DFT (r2SCAN) predicts that Ir2ZnB2 [I4/mmm] has a volume of 11.1 Å³/atom. In the lab, it shows a volume of 11.08 Å³/atom (diffraction).